First-principles data

With WC, we obtain for full-Heusler MgPd2Sb(110) surface (film thickness 4.6 Å) an electron work function of 4.22 eV. With HSE, we obtain for Te substituting for Se (2-fold site) in a sheet of WSnS2Se2 (25% Te) (remark: doubtful) an electron work function of 5.89 eV. With SCAN+rVV10, we obtain for the (11-20) surface of Au2GeSb (R-3m) (5.9 Å film) an electron work function of 4.87 eV. With GGA-PBEsol, we obtain for B_{S} in a sheet of CoTeS (1 out of 12) (remark: doubtful) an electron work function of 4.35 eV. Calculations on a nanosheet of hafnium tantalum titanium selenide (HfTaTi2Se8) (#8) (2 layers thick) with HSE06+D3(BJ) yield an electron work function of 5.10 eV. Calculations on a (100) slab of PdAu2Al6 intermetallic (#71) (film thickness 6.3 Å) with r²SCAN yield an electron work function of 4.66 eV. Calculations on a slab model of the (100) surface of Fe2Co3Ni2 intermetallic (~8 Å thick, indexed on the ordered crystal's axes) with GGA-PBEsol yield an electron work function of 4.31 eV. Calculations on a (10-10) slab of titanium zinc nitride (Ti3ZnN) (#194) (film thickness 14.7 Å) with r²SCAN yield an electron work function of 4.36 eV. With BLYP, we obtain for a (100) film of CaRuCuSi2 (about 8 Å thick) an electron work function of 3.25 eV. Calculations on the (010) surface of Zr6C5O (C2/m) (9.9 Å film) with r²SCAN yield an electron work function of 3.42 eV. Calculations on a (010) film of MgPd3P (about 8 Å thick (on the ordered crystal's own axes), with Li for the outermost Mg) with GGA-PBEsol yield an electron work function of 4.44 eV. Calculations on a (110) slab of Mg2ScZn intermetallic (#99) (film thickness 8.9 Å) with vdW-DF yield an electron work function of 2.99 eV. Calculations on Ni6SbTe2(100) surface (#107) (film thickness 7.5 Å) with GGA-PBEsol yield an electron work function of 4.59 eV. Calculations on Sb_{S} (next to 1 Cr and 2 In) in a sheet of indium chromium sulfide (InCrS3) (1 out of 12) with vdW-DF-C09 (remark: doubtful) yield an electron work function of 5.61 eV. Calculations on a (110) slab of MgY5Sc4 intermetallic (#123) (film thickness 9.7 Å) with r²SCAN yield an electron work function of 2.89 eV. With HSE12, we obtain for a (100) slab of Ir3RhAl4 intermetallic (#139) (film thickness 6.3 Å) an electron work function of 4.99 eV. Calculations on a (110) slab of titanium nickel silicide (Ti2Ni3Si4) (#64) (film thickness 4.7 Å) with r2SCAN+rVV10 yield an electron work function of 4.78 eV. With optB88-vdW, we obtain for iron disilicide(001) surface (#123) (film thickness 15.3 Å) an electron work function of 5.76 eV. In experiments on FeSi2 (Cmce), the work function is 4.7 eV (film, ultraviolet photoelectron spectroscopy). With HSE12, we obtain for the (110) surface of Nb3Ir4Zn (P4/mmm) (8.1 Å film) an electron work function of 4.61 eV. Calculations on a (100) slab of hafnium titanium carbide (HfTi2C3) (#139) (film thickness 9.4 Å) with r2SCAN+SOC yield an electron work function of 3.63 eV. Calculations on a (11-20) slab of uranium copper phosphide (UCu2P2) (#164) (film thickness 7.7 Å) with GGA-PBEsol yield an electron work function of 3.80 eV. With vdW-DF-cx, we obtain for a (10-10) slab of Sc3RuAl3Sn2 intermetallic (#189) (film thickness 12.0 Å) an electron work function of 3.20 eV. With GGA-PBEsol, we obtain for a (100) slab of Ag2CuSn intermetallic (#59) (film thickness 9.2 Å) an electron work function of 4.60 eV. With GGA-PBEsol, we obtain for a slab model of the (001) surface of Ti5WRu6 intermetallic (parent-cubic {110} orientation, with a thickness of about 13 Å) an electron work function of 4.59 eV. Calculations on a (001) slab of Ag8Cu intermetallic (#2) (film thickness 12.2 Å) with r²SCAN yield an electron work function of 4.11 eV. With rev-vdW-DF2, we obtain for the (110) surface of Pt3Pd2 (I4/mmm) (5.8 Å film) an electron work function of 5.66 eV. Calculations on a (010) slab of NbWMo4 intermetallic (#35) (film thickness 8.9 Å) with GGA-PBEsol yield an electron work function of 4.67 eV. With HSE, we obtain for a slab model of the (110) surface of Ca5ZnIn4 intermetallic (thickness t ≈ 8 Å) an electron work function of 3.46 eV. Calculations on the (100) surface of ScNiCu (Cmcm) (3.9 Å film) with GGA-PBEsol yield an electron work function of 4.04 eV. Calculations on the (100) surface of ZrMnPt2 (I4/mmm) (10.0 Å film) with mBEEF yield an electron work function of 4.23 eV. Calculations on a (100) slab of Pu2Pd2In intermetallic (#127) (film thickness 11.1 Å) with DFT-LDA (remark: not the ground state) yield an electron work function of 3.39 eV. Calculations on the (100) surface of Ti2MoAl3 (Cmmm) (4.1 Å film) with r2SCAN+SOC yield an electron work function of 4.33 eV.